In the lab, CeC2 (I4/mmm) shows an ordered moment of 1.74 μB (for Ce, 5 K, neutron powder diffraction). MS2 gives tetragonal CeC2 (space group I4/mmm) a Ce spin magnetic moment ms of 0.75 μB.
As measured, CeS (Fm-3m) has an ordered moment of 0.57 μB (cubic, for Ce, 4.2 K). PBEsol predicts that CeS (cerium sulfide) (space group Fm-3m, #225) has a Ce spin magnetic moment ms of 0.00 μB.
rev-vdW-DF2 gives CeB4 (space group P4/mbm) a Ce spin magnetic moment ms of 0.00 μB.
rev-vdW-DF2 gives CeRu2Si2 (cerium ruthenium silicide) (space group I4/mmm, #139) a Ce spin magnetic moment ms of 0.00 μB.
r²SCAN-L gives filled skutterudite CeFe4P12 a Ce spin magnetic moment ms of 0.00 μB.
AM05 gives Tl2CeP2S7 (space group P21/c) (remark: it relaxed far from the starting structure) a Ce spin magnetic moment ms of 0.92 μB.
r²SCANh predicts that the Ce-Ni-Al compound CeNi2Al3 (space group P6/mmm, #191) has a Ce spin magnetic moment ms of 0.93 μB.
In the lab, CeAl2 (Fd-3m) shows an ordered moment of 0.8 μB (for Ce, approximate amplitude of sinusoidally modulated moment (spin density wave)). LDA gives CeAl2 (space group Fd-3m) a Ce spin magnetic moment ms of 0.53 μB.
HSEsol predicts that CeOs4P12 (cerium osmium phosphide) (space group Im-3, #204) has a Ce spin magnetic moment ms of 0.87 μB.
r2SCAN predicts that CeMoO4Cl (space group Pc, #7) has a Ce spin magnetic moment ms of 0.93 μB and a Mo spin magnetic moment ms of 0.01 μB.
BLYP gives CeSi (space group Pnma) a Ce spin magnetic moment ms of 0.80 μB.
LDA predicts that NaCeP2Se6 (space group P21/c, #14) has a Ce spin magnetic moment ms of 0.93 μB.
vdW-DF-cx predicts that CeSn3 (space group Pm-3m) has a Ce spin magnetic moment ms of 0.48 μB.
RPBE predicts that CeWO4Cl (space group Pc, #7) has a Ce spin magnetic moment ms of 0.93 μB.
In the lab, CeB6 (Pm-3m) shows an ordered moment of 0.7 μB (CaB6 type, for Ce, 1.3 K). HSE06 gives CeB6 (cerium boride) (space group Pm-3m, #221) a Ce spin magnetic moment ms of 0.99 μB.
RPBE predicts that CsCeCdSe3 (cesium cerium cadmium selenide) (space group Cmcm, #63) has a Ce spin magnetic moment ms of 1.01 μB.
r²SCAN+D3 predicts that Ce3Ga3Ge2O10S3 (space group P-62c, #190) has a Ce spin magnetic moment ms of 0.94 μB.
r²SCAN+D3 gives CeN (space group Fm-3m) a Ce spin magnetic moment ms of 0.57 μB.
r²SCAN+U gives Ce2O3 (cerium oxide) (space group P-3m1, #164) a Ce spin magnetic moment ms of 0.92 μB.
BEEF-vdW gives wakefieldite (CeVO4) a Ce spin magnetic moment ms of 0.92 μB.
rVV10 predicts that the Ce-Ni compound Ce7Ni3 (space group P63mc, #186) has a Ce spin magnetic moment ms of 0.33 μB.
Measurements on CeIn3 (Pm-3m) find an ordered moment of 0.65 μB (AuCu3 type, for Ce). LDA gives CeIn3 (space group Pm-3m) a Ce spin magnetic moment ms of 0.54 μB.
MS2 predicts that CeIr2 (space group Fd-3m) has a Ce spin magnetic moment ms of 0.00 μB.
SCAN predicts that CeRhAs (cerium rhodium arsenide) (space group Pnma, #62) has a Ce spin magnetic moment ms of 0.00 μB.